Calculations on a (1 0 0) slab of In5GaAs2Sb4 (C2) (20.1 Å slab) with r2SCAN+D3(BJ)-ATM yield an EA of 4.39 eV.

With r2SCAN, we obtain for a neutral Se vacancy (next to 1 Ge, 2 In and 1 Sn) in SnGeIn4Se8 (R3m) (28-atom cell) a near-Fermi-level density of states (DOS, window half-width ≈ 0.4 eV) of 0.252 states/eV per atom.

Calculations on a (1 1 0) slab of perite (PbBiO2Cl) (20.4 Å slab) with r2SCAN yield a theoretical lowest direct band-gap energy E_dir of 2.657 eV. In experiments on PbBiO2Cl (Cmcm), the optical gap is 2.45 eV (at an unstated temperature, by diffuse reflectance, on a powder).

With r2SCAN+rVV10, we obtain for Nb4V2C3 (P31m) a formation energy from the elements of -0.56 eV/atom.

Calculations on Sr4Bi2Sb (I-42d) with HSE06 yield a near-Fermi-level density of states (DOS, window half-width ≈ 0.4 eV) of 0.625 states/eV per atom.

With r2SCAN, we obtain for Si substituting for As in Ga4N2PAs (Amm2) (1 in 6) a theoretical HOMO-LUMO gap of 0.000 eV.

With HISS, we obtain for AuCu5Sn6 (P-31m) a near-Fermi-level density of states (DOS, window half-width ≈ 0.4 eV) of 0.262 states/eV per atom.

With PBEsol, we obtain for a substitutional silver impurity at the germanium site in perovskite zinc metagermanate (Pnma) (on 1 of 8 sublattice sites) a total spin magnetic moment of the cell of 1 μB and a highest spin moment of any atom of 0.296 μB.